Simulation summary

At the HSE level, tetragonal ordered Mo<sub>3</sub>Mg<sub>0.5</sub>Cd<sub>0.5</sub> in P-4m2, #115 (2/2 superlattice) shows an atomic volume of 15.8 Å3/atom. At the HSE level, orthorhombic ordered Mg<sub>0.25</sub>Cd<sub>0.25</sub>Hg<sub>0.5</sub>Se in Pmm2, #25 shows a calculated bandgap of 0.94 eV. At the WC level, hexagonal TaMoC<sub>2</sub> in P-6m2, #187 (1/1 superlattice) (remark: doubtful: it includes the strain energy of another functional's geometry) shows an E<sub>f</sub> of -0.25 eV/atom. According to mBJ, B2AsP in P-4m2 (2 + 2 superlattice) has a strong-absorption onset (α = 10 μm⁻¹) of 4.037 eV, a power reflection coefficient at 589 nm of 25.12 %, an index of refraction n for 589 nm light of 3.009, an optical constant k at λ = 589 nm of 0.001, an index of refraction n for 193 nm light of 3.958 and an optical constant k at λ = 193 nm of 3.860. At the MACE-MPA-0 (machine-learned potential) level, Hf2CoPt in P21/m shows a Voigt–Reuss–Hill shear modulus of 46.32 GPa, an E<sub>VRH</sub> of 127.1 GPa, a maximum zone-centre vibrational frequency of the computational cell of 180.4 cm⁻¹, a ν<sub>H</sub> of 0.372, a longitudinal sound velocity v<sub>l</sub> (polycrystalline) of 3.948 km/s and a v<sub>t</sub> (polycrystal) of 1.784 km/s. At the PET-MAD-S 1.6 (machine-learned potential) level, cubic IrPtAl<sub>2</sub> in Fm-3m, #225 (1/1 superlattice) shows an E<sub>f</sub> of -0.98 eV/atom. According to GGA-PBEsol, tetragonal Y<sub>4</sub>CdPdAg<sub>2</sub> in P4/nmm, #129 (2/2 superlattice) has a mean density of states in a window of roughly ±0.4 eV centred on E<sub>F</sub> of 0.750 states/eV per atom. According to r²SCAN, hexagonal ordered MnCoSi<sub>0.5</sub>Ge<sub>0.5</sub> in P-6m2, #187 (1/1 superlattice) has a mean density of states in a window of roughly ±0.4 eV centred on E<sub>F</sub> of 0.489 states/eV per atom, a spin polarisation in the vicinity of the Fermi level of -12.54 % and a highest spin moment of any atom of 3.496 μB. According to PET-OMAD-S (machine-learned potential), monoclinic ordered TaPtSi<sub>0.25</sub>Ge<sub>0.75</sub> in Pm, #6 has a bulk modulus of 192 GPa. According to r²SCAN, triclinic ordered MgSnSb<sub>0.5</sub>P<sub>0.5</sub>As in P1, #1 (2/2 superlattice) has a calculated bandgap of 0.87 eV. At the SG4 level, orthorhombic MgAsP in I2<sub>1</sub>2<sub>1</sub>2<sub>1</sub>, #24 (1/1 superlattice) shows a CBM effective mass of 0.17 mₑ. At the SCAN+rVV10 level, CsCl-type MnRh shows an atomic volume of 13.6 Å3/atom. In experiments on MnRh (Pm-3m), the volume is 14.20 Å³/atom (diffraction). At the PET-OMat-S (machine-learned potential) level, Ir3PtCo2 in P3m1 shows a bulk modulus of 261 GPa. At the GGA-PBEsol level, hexagonal YRu<sub>3</sub>Ni<sub>2</sub> in P6/mmm, #191 shows a unit-cell edge length a of 5.025 Å, a c-axis lattice parameter of 4.111 Å, a D<sub>calc</sub> of 9.409 g/cm^3, a mean distance to the closest neighbouring atom of 2.579 Å and a mean Ru–neighbor distance (8 nearest neighbors) of 2.514 Å. At the r²SCAN level, hcp Ag in P63/mmc shows an elastic tensor component C<sub>33</sub> of 166.7 GPa, an elastic tensor component C<sub>44</sub> of 25.70 GPa, a ν<sub>H</sub> of 0.367, a longitudinal sound velocity v<sub>l</sub> (polycrystalline) of 3.709 km/s, a v<sub>t</sub> (polycrystal) of 1.699 km/s and a Debye temperature from elastic constants of 220.3 K. Experiment gives Ag (Fm-3m) a transverse speed of sound of 1.61 km/s (polycrystal, 295 K) and a Debye temperature of 227 K (from the heat capacity). Experiment gives Ag (fcc) a longitudinal speed of sound of 3650 m/s (mode not stated in source). Experiment gives Ag (fcc, Fm-3m) a Poisson's ratio of 0.37 (298 K). At the GW (G₀W₀@r²SCAN) level, tetragonal SnSe<sub>2</sub> in I-42d, #122 shows a strong-absorption onset (α = 10 μm⁻¹) of 3.005 eV, a power reflection coefficient at 589 nm of 21.55 %, an index of refraction n for 589 nm light of 2.733, an optical constant k at λ = 589 nm of 0.000, an index of refraction n for 193 nm light of 2.046 and an optical constant k at λ = 193 nm of 1.889. In the lab, SnSe2 (P-3m1) shows a refractive index of 2.88 (at 589 nm, least principal value). At the GGA-PBEsol level, monoclinic Co<sub>3</sub>Ni in C2/m, #12 shows a mean Co–neighbor distance (12 nearest neighbors) of 2.446 Å. At the SG4 level, tetragonal Nb<sub>2</sub>NiRu in P4/mmm, #123 (1/1 superlattice) shows a mean density of states in a window of roughly ±0.4 eV centred on E<sub>F</sub> of 0.933 states/eV per atom. According to GGA-PBEsol, Ti4CdAu in Pmmn (2 + 2 superlattice) (remark: doubtful: it relaxed to a cell whose proportions differ from the given one's by over 8%) has a mean density of states in a window of roughly ±0.4 eV centred on E<sub>F</sub> of 0.940 states/eV per atom, a Voigt–Reuss–Hill shear modulus of 41.83 GPa, an E<sub>VRH</sub> of 113.0 GPa, a ν<sub>H</sub> of 0.350, a longitudinal sound velocity v<sub>l</sub> (polycrystalline) of 4.722 km/s and a v<sub>t</sub> (polycrystal) of 2.265 km/s. At the DFT-LDA level, monoclinic Hf<sub>2</sub>CoSb in P2<sub>1</sub>/m, #11 shows a mean density of states in a window of roughly ±0.4 eV centred on E<sub>F</sub> of 0.722 states/eV per atom. According to GGA-PBEsol, tetragonal CrFeSiGe in P4/mmm, #123 (2/2 superlattice) has an E<sub>f</sub> of -0.13 eV/atom. According to HSE, Ti3Ag in Pm-3n has a mean density of states in a window of roughly ±0.4 eV centred on E<sub>F</sub> of 0.726 states/eV per atom. At the GGA-PBEsol level, L12 FePt3 in Pm-3m (remark: not the ground state) shows an E<sub>f</sub> of -0.18 eV/atom. In experiments on FePt3 (Pm-3m), the formation enthalpy is -82.78 kJ/mol (high-temperature direct synthesis calorimetry). According to SevenNet-0+D3(BJ) (machine-learned potential), Zn2HfSnO6 in R3 (1 + 1 superlattice) has a Voigt–Reuss–Hill shear modulus of 69.77 GPa, an E<sub>VRH</sub> of 185.4 GPa, a maximum zone-centre vibrational frequency of the computational cell of 700.2 cm⁻¹, a ν<sub>H</sub> of 0.329, a longitudinal sound velocity v<sub>l</sub> (polycrystalline) of 6.036 km/s and a v<sub>t</sub> (polycrystal) of 3.049 km/s. At the PET-MAD-S 1.6 (machine-learned potential) level, AlGaN2 in P3m1 (3 + 3 superlattice) shows a Voigt–Reuss–Hill shear modulus of 117.2 GPa, an E<sub>VRH</sub> of 292.2 GPa, a ν<sub>H</sub> of 0.246, a Vickers hardness predicted by an empirical model of 17.70 GPa, a longitudinal sound velocity v<sub>l</sub> (polycrystalline) of 8.562 km/s and a v<sub>t</sub> (polycrystal) of 4.968 km/s. At the WC level, tetragonal Co<sub>4</sub>Ag<sub>2</sub>AlSn in P4/mmm, #123 (1/1 superlattice) shows a magnetic moment per atom of 0.45 μ_B/atom. According to optB86b-vdW, orthorhombic NiGe in Pnma has an atomic volume of 13.6 Å3/atom. Experiment gives it a volume of 13.40 Å³/atom (diffraction). According to PET-OMAD-S (machine-learned potential), monoclinic Ti<sub>2</sub>Ta<sub>2</sub>C<sub>3</sub> in C2/m, #12 has a bulk modulus of 221 GPa. At the GGA-PBEsol level, cubic MnVFeSi in F-43m, #216 (1/1 superlattice) (remark: not the ground state) shows an atomic volume of 11.5 Å3/atom. At the r²SCAN+rVV10 level, L12 SnNi<sub>3</sub> shows a mean density of states in a window of roughly ±0.4 eV centred on E<sub>F</sub> of 0.768 states/eV per atom. At the TASK level, trigonal ordered Hg<sub>0.75</sub>Zn<sub>0.25</sub>Se<sub>0.25</sub>S<sub>0.25</sub>Te<sub>0.5</sub> in P3m1, #156 (1/1 superlattice) shows a power reflection coefficient at 589 nm of 25.49 %, an index of refraction n for 589 nm light of 2.961, an optical constant k at λ = 589 nm of 0.456, an index of refraction n for 193 nm light of 2.207 and an optical constant k at λ = 193 nm of 0.995. At the SevenNet-l3i5 (machine-learned potential) level, orthorhombic YLuLa<sub>6</sub>O<sub>2</sub> in Pmma, #51 (2/2 superlattice) shows an E<sub>f</sub> of -1.11 eV/atom.